crystal & symmetry & system & functional & remark & result & observed \\
\hline
Sn2Ir3Ti3Li3Si & Imm2 & - & mBEEF & - & heat of formation -0.83 eV/atom & - \\
Al2GaIn2As5 & I-4m2 & - & HSE06 hybrid DFT & - & calculated energy gap 1.32 eV & - \\
Zn2CuMg & I-4m2 & with the lattice vectors of MgAgZn2 & HSE06 hybrid DFT & - & calculated energy gap 0.00 eV & - \\
TiW2RuN2 & Imm2 & - & HISS & - & near-Fermi-level density of states (DOS, window half-width ≈ 0.2 eV) 0.149 states/eV per atom & - \\
WZn2O4 & C2/c & - & GGA-PBEsol & - & heat of formation -1.62 eV/atom & - \\
Cs2LiGaCl6 & P-3m1 & - & PET-OMat-S (machine-learned potential) & - & lowest ω_opt(Γ) (< 0 if imaginary) 34.13 cm^-1 & - \\
L12 CrPd3 & Pm-3m & -1% uniaxial strain along [001] & r²SCAN+rVV10 & - & calculated energy gap 0.00 eV & - \\
CuNaS & P4/nmm & - & GGA-PBEsol & - & single-crystal elastic constant C13 35.64 GPa; single-crystal elastic constant C33 82.91 GPa; single-crystal elastic constant C44 28.48 GPa; Poisson's ratio from the Hill-averaged bulk and shear moduli 0.275; aggregate compressional wave velocity VP 4.790 km s⁻¹; aggregate shear-wave velocity VS 2.671 km s⁻¹ & - \\
AlGaIn2Sb4 & Amm2 & - & r²SCAN+D3(BJ)-ATM & - & heat of formation -0.21 eV/atom & - \\
Ba2AsI & R-3m & - & PET-OMAD-S (machine-learned potential) & - & heat of formation -1.51 eV/atom & - \\
Au6PdCa & I4/mmm & - & HSE06 hybrid DFT & - & lowest ω_opt(Γ) (< 0 if imaginary) 50.07 cm^-1 & - \\
In2ZnTi & P4/mmm & - & GGA-PBEsol & doubtful & average vF 5.822 10⁵ m/s & - \\
Mo2HfC3 & P-3m1 & - & r2SCAN meta-GGA & - & density 10.26 g/cm³; mean nearest-neighbor separation 2.206 angstrom; unit cell dimension a 3.130 angstrom; lattice constant c 7.752 angstrom; mean distance between the molybdenum site and the 6 closest atoms 2.199 angstrom & - \\
ScSbCr2O6 & R3 & - & PET-OMat-S (machine-learned potential) & not the ground state & GH 72.94 GPa; Young's modulus (Voigt–Reuss–Hill average) 187.4 GPa; single-crystal elastic constant C11 266.9 GPa; single-crystal elastic constant C12 132.4 GPa; single-crystal elastic constant C13 92.29 GPa; single-crystal elastic constant C33 179.7 GPa & - \\
ruthenium monosilicide (RuSi) & P2_1/c & with the lattice vectors of CoSi & GGA-PBEsol & - & dimensionless electron–phonon coupling λel-ph 0.293; electron mean free path at 300 K 8.566 nm & - \\
ordered CdSe0.625Te0.375 & P3m1 & - & r2SCAN meta-GGA & - & lowest ω_opt(Γ) (< 0 if imaginary) 15.31 cm^-1; mean κ_lat (T = 300 K) 3.402 W m⁻¹ K⁻¹; lattice thermal conductivity perpendicular to the c axis at 300 K 3.641 W m⁻¹ K⁻¹; c-axis phonon thermal conductivity κph at T = 300 K 2.924 W m⁻¹ K⁻¹; κl,avg (300 K, no isotope scattering) 3.442 W m⁻¹ K⁻¹ & - \\
Ag2CdSiTe4 & I-42m & on the lattice of Ag2ZnSiTe4 & HSE06 hybrid DFT & - & calculated direct band gap 1.265 eV & - \\
VHf3P4 & P3m1 & - & SevenNet-l3i5 (machine-learned potential) & - & heat of formation -1.14 eV/atom & - \\
BiGaSr2O6 & C2/m & - & MACE-MPA-0 (machine-learned potential) & - & GH 42.85 GPa; Young's modulus (Voigt–Reuss–Hill average) 115.4 GPa; Poisson's ratio from the Hill-averaged bulk and shear moduli 0.346; aggregate compressional wave velocity VP 5.217 km s⁻¹; aggregate shear-wave velocity VS 2.531 km s⁻¹; θD from elastic constants 354.3 K & - \\
Al3GaAs3Sb & P3m1 & -2.4% isotropic strain within the (0001) plane & GGA-PBEsol & - & cell volume per atom 23.4 A^3/atom & - \\
Sn3Si4C3 & R3m & +3% biaxial strain in the (0001) plane & PET-OMat-S (machine-learned potential) & without LO-TO splitting & maximum zone-center phonon frequency (no LO-TO splitting) 817 cm^-1 & - \\
SrLaAgIn & F-43m & - & MACE-MPA-0 (machine-learned potential) & - & heat of formation -0.37 eV/atom & - \\
ordered In0.75Ga0.25P & Amm2 & - & DFT-LDA & doubtful: it includes the strain energy of another functional's geometry & heat of formation -0.24 eV/atom & - \\
ordered BeS0.5Se0.5 & P-4m2 & uniaxial [110] strain of +0.8% & r2SCAN meta-GGA & - & cell volume per atom 15.9 A^3/atom & - \\
L12 FePd3 & Pm-3m & +3% biaxial strain in the (110) plane & r2SCAN meta-GGA & - & net magnetic moment μ 1.11 μB/atom & unstrained FePd3 (Pm-3m): saturation moment per atom 1.09 μB (experimental moment per formula unit) \\
AuY2Ge & Amm2 & - & PET-OMAD-S (machine-learned potential) & - & cell volume per atom 22.9 A^3/atom & - \\
Al2Cu2NiIrMo2 & P-4m2 & - & PET-OMat-S (machine-learned potential) & doubtful: it relaxed to a cell whose proportions differ from the given one's by over 8%; without LO-TO splitting & maximum zone-center phonon frequency (no LO-TO splitting) 329 cm^-1 & - \\
Mg2Zn2SeTe3 & R3m & +2% [11-20] uniaxial strain, lateral dimensions fixed & HSE06 hybrid DFT & - & lowest ω_opt(Γ) (< 0 if imaginary) 33.36 cm^-1 & - \\
Cs2KBP2 & I4/mmm & - & PET-OMat-S (machine-learned potential) & without LO-TO splitting & maximum zone-center phonon frequency (no LO-TO splitting) 1081 cm^-1 & - \\
Lu3SeS2 & P-3m1 & - & r²SCAN+SOC & - & near-Fermi-level density of states (DOS, window half-width ≈ 0.2 eV) 0.430 states/eV per atom & - \\
AlPt2TiLa & I-4m2 & - & GGA-PBEsol & - & cell volume per atom 19.6 A^3/atom & - \\
CuNiNb & I4mm & - & MACE-MPA-0 (machine-learned potential) & - & heat of formation -0.08 eV/atom & - \\